First-principles data

Q: What does r2SCAN+rVV10+SOC give for germanium replacing indium in Sn₃In [No. 139] (1 in 8) (remark: doubtful)?
A: The D(E) averaged from about 0.4 eV below to about 0.4 eV above EF is 0.452 states/eV per atom.

Task: estimate the HSE06 result for Cr₄WSc [No. 216].
Answer: bulk elastic modulus 244 GPa

Q: What does PET-OMat-S (machine-learned potential) give for Zn₄Ag [No. 139]?
A: The bulk elastic modulus is 69 GPa.

Task: estimate the LDA result for CuPd₂Ta [No. 123] (remark: doubtful: it includes the strain energy of another functional's geometry).
Answer: enthalpy of formation -0.3 eV atom⁻¹

Task: estimate the optPBE-vdW result for tungsten replacing iron (15-fold site) in xifengite (Fe₅Si₃) (1 in 20).
Answer: D(E) averaged from about 0.4 eV below to about 0.4 eV above EF 0.880 states/eV per atom, spin polarization ratio near the Fermi energy -26.37 %, total spin moment per cell 25.23 μ_B and maximum local spin moment 1.774 μ_B

Task: estimate the r2SCAN result for a neutral Ba vacancy in Ba2YbBiO6 [R-3] (30-atom cell).
Answer: mean outward NN displacement Δr around the defect 0.073 angstrom and largest displacement of a host atom 0.181 angstrom

Task: estimate the r2SCAN+rVV10 result for chlorine replacing oxygen (site 2 of 2) in a sheet of CoSb₂O₃Br₂ (1 in 12) (remark: not the ground state).
Answer: total spin moment per cell 11 μ_B and maximum local spin moment 2.528 μ_B

Q: What does LDA give for a (112̄0)-oriented GeC surface [No. 187] (8.0 Å film)?
A: The work function is 5.1 eV.

Task: estimate the HISS result for a (110)-oriented WMgCa₂N₄ surface [No. 31] (9.5 Å film).
Answer: computed bandgap energy 3.3 eV

Q: What does HSE06 give for a (001)-oriented PbF₃ surface [No. 225] (4.5 Å film)?
A: The ionization potential (IP) is 9.2 eV.

Q: What does MEAM (force field) give for CoFe₇ [No. 225]?
A: The Voigt–Reuss–Hill shear modulus is 52.97 GPa, the E_VRH is 145.2 GPa, the elastic stiffness c11 is 217.6 GPa, the elastic stiffness c12 is 172.0 GPa, the elastic stiffness c44 is 92.05 GPa and the highest Gamma-point phonon wavenumber of the calculated cell is 265.9 cm^-1.

Q: What does HSE06+SOC give for a neutral Y-on-Na antisite (site 1 of 2) in Na2YScSe4 [P2/m] (32-atom cell) (remark: doubtful: the run may have ended in a false, metastable or unconverged electronic or spin state)?
A: The computed widest gap in the density of states around EF is 1.749 eV and the computed energy separation between the highest filled and lowest empty states is 0.000 eV.

Q: What does r2SCAN+rVV10 give for a (001)-oriented Co₃Si surface [No. 63] (10.9 Å film)?
A: The magnetization M is 1.0 μB per atom.

Q: What does rVV10 give for a neutral selenium vacancy defect (site 1 of 3) in Ga₄TeSe₃ [No. 31] (32-atom cell)?
A: The mean outward NN displacement Δr around the defect is 0.063 angstrom and the largest displacement of a host atom is 0.556 angstrom.

Measurements on Ag (P63/mmc) find a volume of 17.81 Å³/atom (diffraction).
Q: What does r2SCAN give for 2H-Ag?
A: The volume per atom is 17 Å3/atom.

Q: What does PET-MAD-S 1.6 (machine-learned potential) give for Al₅Rh₄Nb [No. 123]?
A: The volume per atom is 14 Å3/atom.